Simulation summary

We ran PBE+D3(BJ) on VS2 (vanadium disulfide) (P-3m1, #164) ((0001) plane strained biaxially by +1.2%) and found that its length of lattice vector a is 3.176 angstrom, its length of lattice vector c is 5.573 angstrom, its mass density is 3.925 g/cc, its average nearest-neighbor distance is 2.340 angstrom, its d_min(V–first shell) is 2.340 angstrom and its longest center-to-vertex distance in the V coordination polyhedron is 2.340 angstrom. When unstrained VS2 (P-3m1) is measured, a = 3.22 Å.
When SnF4 (tin tetrafluoride) (I4/mmm, #139) ((001) plane strained biaxially by +1.6%) is calculated with r2SCAN+D3(BJ) (remark: doubtful), the orientationally averaged effective hole mass (harmonic average) is 3.236 m₀.
We ran PBE on InLuO3 (R32) (remark: without LO-TO splitting) and found that its highest-frequency Γ mode without LO–TO splitting is 574 cm⁻¹.
When ordered Si0.625Ge0.375 (P-43m, #215) is calculated with HSE06, the calculated band-gap energy is 1.06 eV.